Crystal  Symmetry  Case  Method  Remark  Result  experiment
NbWCN  Pmn2₁, No. 31  -  DFT-LDA  -  mean atomic volume 10.3 Å3/atom  -
CuTaS₃  Pnma, No. 62  (001) biaxial strain, ε = +1%  optB88-vdW  -  computed lowest direct band-gap energy E_dir 0.490 eV  unstrained CuTaS3 (Pnma): band gap 1.24 eV (photoluminescence)
Nb₇MoN₈  Pmm2, No. 25  (010) biaxial strain, ε = +0.8%  r2SCAN meta-GGA  -  unit cell dimension a 2.983 angstrom; unit cell dimension b 11.13 angstrom; length of lattice vector c 5.160 angstrom; mass density 8.324 g/cm3; average distance from each atom to its closest neighbor 2.203 angstrom; shortest N nearest-neighbour distance 2.185 angstrom  -
KAlNb₂O₆  I-42m, No. 121  -  DFT (PBEsol)  -  mass density 4.979 g/cm3; average distance from each atom to its closest neighbor 2.016 angstrom; unit cell dimension a 5.455 angstrom; length of lattice vector c 7.796 angstrom; mean bond length between the Al site and its 4 nearest neighbours 1.927 angstrom  -
alpha-tin selenide  Pnma, No. 62  -  GW (G0W0@PBE)  doubtful  computed E_g 0.78 eV  band gap 0.92 eV (orthorhombic GeSe-type)
MnFe₂Ni₉  P4/mmm, No. 123  (001) biaxial strain, ε = +1.6%  DFT (PBEsol)  -  density of states within about 0.4 eV of the Fermi energy 0.810 states/eV per atom; degree of spin polarisation around E_F -37.02 %; max. atomic spin moment m_s 3.160 μ_B; elastic strain energy 4.050 meV atom⁻¹; mean in-plane stress σ_∥ (positive = tensile) 4.013 GPa  -
Sr₂TiNbO₆  P4/mmm, No. 123  (110) biaxial strain, ε = -1.6%  DFT (PBEsol)  -  computed E_g 0.00 eV  -
ScGaAl₄N₆  Cm, No. 8  -  PET-MAD-S 1.6 (machine-learned potential)  -  bulk modulus 187 GPa  -
Ta₂N₂PI  Pc, No. 7  -  r²SCAN+rVV10  doubtful: it includes the strain energy of another functional's geometry  formation energy -0.70 eV per atom  -
ZrTiSi2  Pmmn  at 4 GPa  DFT (PBEsol)  -  maximum distance from Zr to its first-shell neighbors 3.002 angstrom; volumetric change -2.878 %  -
Li₂TaNbO₆  R-3, No. 148  at a pressure of 4 GPa  DFT (PBE)  -  electron effective mass m* 0.63 m_0  -
HgCdSeTe  R3m, No. 160  -  Stillinger-Weber (force field)  -  mean atomic volume 30.7 Å3/atom  -